DFT results

HSEsol gives Ba2GaO6Os (Fm-3m) (at the lattice parameters of Sr2OsGaO6) a computed bandgap of 1.77 eV.

DFT-PBE predicts that Cu (Fm-3m) has a density of electronic states g(E) within roughly 0.2 eV on either side of the Fermi level of 0.300 states/eV per atom and an average Fermi velocity of 10.89 10⁵ m/s.

rSCAN gives GePbSi4 (P3m1) (remark: doubtful: it includes the strain energy of another functional's geometry) a formation energy per atom of 0.21 eV per atom.

PET-OMAD-S (machine-learned potential) predicts that Sn3SiC4 (P-43m) has a lowest ω_opt(Γ) (< 0 if imaginary) of 130.8 cm-1.

PBE0 gives HfZr2TiO8 (P2/m) (+2% biaxial strain in the (001) plane, other dimensions held) a computed lowest direct band-gap energy E_dir of 4.639 eV.

DFT-PBE predicts that Hg3Sn (C2/m) (at the lattice parameters of In3Sn) has a computed bandgap of 0.00 eV.

DFT-r2SCAN gives β-HGaO2 (Pmn21) (+2% biaxial strain in the (001) plane) a first-shell Ga bond distance (max.) of 2.126 angstrom and a strain along the (001) plane normal of -1.256 %.

DFT (LDA) gives SSb2SeTe (R3m) a formation energy per atom of -0.19 eV per atom.

DFT-PBE predicts that rock-salt NZr (Fm-3m) has a density of 7.197 g/cm³, a mean distance to the closest neighbouring atom of 2.298 angstrom, an a of 4.596 angstrom and an average nearest-neighbor distance at the 6-coordinate Zr site of 2.298 angstrom. Experiment gives it a density of 7.35 g/cm³ (fcc) and a = 4.56 Å (NaCl type).

DFT-PBEsol gives Se4VW (P21/c) (FM) an a of 6.583 angstrom, a b lattice parameter of 5.475 angstrom, a cell length c of 7.073 angstrom, a density of 8.105 g/cm³, a mean distance to the closest neighbouring atom of 2.469 angstrom and a conventional unit-cell parameter β of 117.7 °.

DFT-PBE gives AsGaInP (P3m1) an a of 4.119 angstrom, a cell length c of 6.837 angstrom, a density of 4.800 g/cm³, a mean distance to the closest neighbouring atom of 2.510 angstrom, a shortest P–neighbor distance in the first coordination shell of 2.485 angstrom and a first-shell P bond distance (max.) of 2.583 angstrom.

DFT-PBEsol gives CoRh (Pm-3m) (remark: doubtful) a net spin moment of 1.51 μB/atom.

DFT-PBEsol predicts that Cu2La (P6/mmm) ((11-20)-plane biaxial strain: -1%) has a mean atomic volume of 19.6 Å³/atom. Experimentally, unstrained Cu2La (P6/mmm) has a volume of 20.81 Å³/atom (diffraction).

DFT (LDA) predicts that CdMg2O4Zn (P4/mmm) has a mean atomic volume of 10.3 Å³/atom.

PET-OMat-S (machine-learned potential) predicts that CN2NbW2 (P3m1) (remark: without LO-TO splitting) has a top zone-centre optical mode of 694 cm-1.

DFT-r2SCAN predicts that Nb (at 8 GPa) has a density of electronic states g(E) within roughly 0.2 eV on either side of the Fermi level of 1.386 states/eV per atom and an average Fermi velocity of 6.110 10⁵ m/s.